Simulation summary

At the DFT-PBEsol level, NaIrSe2 (R3m, No. 160) shows an elastic constant C13 of 37.86 GPa, an elastic constant C33 of 70.05 GPa, an elastic constant C44 of 9.85 GPa, a Poisson's ratio (Hill average) of 0.340, a longitudinal speed of sound in a polycrystal of 3.514 km/s and a transverse speed of sound in a polycrystal of 1.731 km/s.
According to DFT-r2SCAN, Au2InGaO4 (Pnnm, No. 58) has a formation energy of -1.23 eV/atom.
According to RS-DDH, Mg2HgZn2Se5 (R3m, No. 160) (constrained to the Mg2HgZn2S5 lattice) has a calculated band gap of 2.09 eV.
At the DFT-PBEsol level, ScCuCoGa (F-43m, No. 216) shows a volume of 13.5 Å³/atom.
According to DFT-HSE06, W2Mo2Si5Ge3 (I4mm, No. 107) has a formation energy of -0.29 eV/atom.
At the DD-RSH-CAM level, BaLuAgSe3 (Cmcm) shows a calculated band gap of 2.57 eV.
At the DFT-PBEsol level, Cd3Sn2SeTe4 (I4mm) shows a calculated band gap of 0.00 eV.
Experiment gives unstrained BeO (P42/mnm) a volume of 6.97 Å³/atom (diffraction). According to DFT-r2SCAN, BeO (P42/mnm) (+1.2% biaxial strain in the (001) plane) has a volume of 7.3 Å³/atom.
At the HISS level, Y2W2Se9 (P-1, No. 2) shows a calculated band gap of 0.78 eV.
According to mBEEF, Rb2PdF3Cl (Amm2) (remark: doubtful) has a hole mass (harmonic mean over directions) of 2.498 m_e.
At the BEEF-vdW level, MgCd2AsClI2 (Pm, No. 6) shows a lowest optical phonon at the zone centre (negative if imaginary) of 23.44 cm⁻¹.
According to DD-PBE0, NaLaHfO4 (P4/nmm, No. 129) has a calculated smallest direct gap of 5.907 eV.
According to PET-OMat-S (machine-learned potential), GaAl2N2P (I-4m2, No. 119) has a formation energy of -0.65 eV/atom.
At the DFT-HSE06 level, MgPtCuIn (F-43m, No. 216) shows a bulk modulus of 115 GPa.
At the PET-OMAD-S (machine-learned potential) level, InAl2GaAs2Sb2 (Pm, No. 6) shows a bulk modulus of 54 GPa.
According to DFT-PBEsol, MgZn4Se3Te2 (R3m, No. 160) (remark: without LO-TO splitting) has a highest zone-center phonon of 310 cm-1.